Simulation summary

crystal; symmetry; system; method; remark; result; lab value
Mn4Ga3Ge; P4/mmm; -; r2SCAN; -; compression modulus 95 GPa; -
W7Si3; P4/nmm; -; r2SCAN; -; "density 15.41 g/cm^3; density of states at the Fermi energy 0.27 per eV per atom"; -
CuGaAl₂O₅; Pmmm; -; r2SCAN; -; atomic volume 11 A^3/atom; -
CoTa₂O₇(211) surface; I-4m2; -; r2SCAN; -; surface formation energy 0.9 J/m^2; -
ScMn₃P₃; Cm; -; r2SCAN+rVV10; -; formation enthalpy -0.8 eV/atom; -
Li₂Ca₂NdYF₁₂(001) surface; Pc; -; r2SCAN; may be polar; surface formation energy 0.8 J/m^2; -
BaLa₃As₃S; P4₂/mcm; -; r2SCAN; -; "density 5.51 g/cm^3; energy above the convex hull of competing phases 32 meV/atom; E_coh per atom 5.13 eV/atom"; -
iron palladium (FePd); I4₁/amd; (213) slab; r2SCAN; -; surface formation energy 1.8 J/m^2; -
GaVO₂; R-3m; -; r2SCAN; -; total magnetic moment per atom 0.0 Bohr magnetons per atom; -
ZrNBr; Pmmn; -; r2SCAN+rVV10; -; "density 4.77 g/cm^3; energy above the convex hull of competing phases 43 meV/atom; E_coh per atom 5.99 eV/atom"; -
rhombohedral CsGeBr3; R3m; -; r2SCAN+rVV10; -; compression modulus 14 GPa; -
HfSnSe₃(11-20) surface; R3m; -; r2SCAN+rVV10; -; surface formation energy 0.8 J/m^2; -
MnFe6Al3; P21/m; -; r2SCAN; -; compression modulus 131 GPa; -
NiHfTe₄; P2/m; -; r2SCAN+rVV10; -; "density 7.91 g/cm^3; energy above the convex hull of competing phases 191 meV/atom; E_coh per atom 4.02 eV/atom; density of states at the Fermi energy 0.49 per eV per atom"; -
orthorhombic gadolinium scandium oxide; -; -; r2SCAN; -; atomic volume 12 A^3/atom; volume 12.47 Å³/atom (diffraction)
TcMn6Os; P-6m2; (10-11) surface, no spin; PBEsol; -; surface formation energy 3.4 J/m^2; -